compound & space group & method & remark & result & measured \\
\hline
molybdenum(VI) oxide (MoO3) & Ama2 & PBE+D3(BJ) & - & direction-averaged optical dielectric constant 4.244; n_∞ (orientational average) 2.060 & MoO3 (Pnma): electronic permittivity = 5.7, refractive index = 2.3 \\
ScSi2TaO8 & I-4m2 & DFT-PBE & - & direction-averaged optical dielectric constant 4.371 & - \\
K2TaNbO6 & Fm-3m & DFT-PBE & - & direction-averaged optical dielectric constant 5.966; n_∞ (orientational average) 2.443; birefringence n_∥ − n_⊥ relative to the optic axis 0.000 & KTa0.5Nb0.5O3 (alloy): refractive index = 2.275 (film, at 488 nm) \\
MgCdGa4O8 & F-43m & DFT-PBEsol & - & direction-averaged optical dielectric constant 4.091; n_∞ (orientational average) 2.023; birefringence n_∥ − n_⊥ relative to the optic axis 0.000 & - \\
RbKSn2O3 & R-3m & DFT-PBE & doubtful & direction-averaged optical dielectric constant 4.876; n_∞ (orientational average) 2.208 & - \\
Ac4O4Br3Cl & I4mm & DFT-PBEsol & - & direction-averaged optical dielectric constant 4.457; n_∞ (orientational average) 2.111; birefringence n_∥ − n_⊥ relative to the optic axis -0.030 & - \\
Al3P2Sb & I-4m2 & DFT-PBEsol & doubtful & direction-averaged optical dielectric constant 9.809; n_∞ (orientational average) 3.132 & - \\
HfZr3O8 & I-42m & DFT-PBEsol & - & direction-averaged optical dielectric constant 5.481; n_∞ (orientational average) 2.341; birefringence n_∥ − n_⊥ relative to the optic axis -0.121 & - \\
Li9PN2 & R-3m & DFT-PBEsol & - & direction-averaged optical dielectric constant 5.980; n_∞ (orientational average) 2.445 & - \\
AlBP2 & P-4m2 & DFT-PBE & doubtful & direction-averaged optical dielectric constant 9.870; n_∞ (orientational average) 3.142 & - \\
Ca4Cl5F3 & P-43m & DFT-PBEsol & - & direction-averaged optical dielectric constant 2.917; n_∞ (orientational average) 1.708; birefringence n_∥ − n_⊥ relative to the optic axis 0.000 & - \\
TiSnO4 & P6_3mc & DFT-PBEsol & - & direction-averaged optical dielectric constant 2.586 & - \\
HfSiO4 & I41/amd & DFT-PBEsol & - & direction-averaged optical dielectric constant 3.969 & HfSiO4 (phase not stated): electronic permittivity = 3.8 \\
Cu2InAlO4 & P2/m & DFT (LDA) & - & direction-averaged optical dielectric constant 5.422; n_∞ (orientational average) 2.329 & - \\
CsKAgInCl6 & F-43m & DFT-PBE & doubtful & direction-averaged optical dielectric constant 3.818; n_∞ (orientational average) 1.954 & - \\
Na2AgIn3S6 & C2/m & DFT-PBEsol & doubtful & direction-averaged optical dielectric constant 7.806; n_∞ (orientational average) 2.794 & - \\
Sr3ZrTi2O9 & P-3m1 & DFT-PBEsol & - & direction-averaged optical dielectric constant 5.645; n_∞ (orientational average) 2.376; birefringence n_∥ − n_⊥ relative to the optic axis -0.004 & - \\
Na2BaMgN2O8 & P-3 & DFT-PBE & - & direction-averaged optical dielectric constant 2.946; n_∞ (orientational average) 1.716; birefringence n_∥ − n_⊥ relative to the optic axis -0.007 & - \\
Sn3GeO8 & P2 & DFT-PBEsol & doubtful & direction-averaged optical dielectric constant 4.822; n_∞ (orientational average) 2.196 & - \\
BAlN2 & Pmn21 & DFT-PBEsol & - & direction-averaged optical dielectric constant 4.845; n_∞ (orientational average) 2.201 & - \\
Sc2GaAlN4 & Pm & DFT-PBE & - & direction-averaged optical dielectric constant 6.128 & - \\
yttrium oxyiodide (YOI) & P4/nmm & PBE+D3(BJ) & - & direction-averaged optical dielectric constant 4.919; n_∞ (orientational average) 2.218; birefringence n_∥ − n_⊥ relative to the optic axis -0.184 & - \\
Cd3Br5Cl & Cm & PBE+D3(BJ) & - & direction-averaged optical dielectric constant 4.019; n_∞ (orientational average) 2.005 & - \\
GaAlN2 & Pmn2_1 & DFT-PBEsol & - & direction-averaged optical dielectric constant 5.129; n_∞ (orientational average) 2.265 & Al0.5Ga0.5N (alloy, P63mc): electronic permittivity = 4.4 (film, in the basal plane, infrared ellipsometry) \\